Simulation summary

In the lab, SrFeO3 (Pm-3m) shows an ordered moment of 2.96 μB (for Fe, at 2 K, by neutron diffraction, on a single crystal). When cubic perovskite SrFeO3 (Pm-3m) (-3% biaxial strain in the (110) plane) is calculated with DFT (PBEsol), the DOS near EF (about ±0.2 eV) is 0.225 states/eV per atom, the spin polarisation near the Fermi level is -32.67 %, the max. atomic spin moment ms is 2.629 μ_B, the E_strain is 24.06 meV per atom and the mean in-plane stress (negative in compression) is -12.02 GPa.

We ran DFT (PBEsol) on Mg2ZrIn5 (C222) (remark: doubtful: the cell and its end members may not have kept one structure) and found that its alloy formation enthalpy from the I4/mmm parent compounds MgZr3 and MgIn3 is -76.10 meV per atom.

We ran HISS on ZnCdGa4O8 (C2/m) and found that its transverse acoustic velocity vT in polycrystalline form is 3.677 km s⁻¹ and its Debye temperature from elastic constants is 557.5 K.

When Cs4In4PoTe3 (I4mm) is calculated with DFT (r2SCAN), the crystallographic density Dx is 4.907 g/cm^3, the mean nearest-neighbour distance is 3.476 angstrom, the cell parameter a is 7.523 angstrom, the lattice parameter c is 18.92 angstrom and the mean In-site bond distance (CN = 4) is 3.273 angstrom.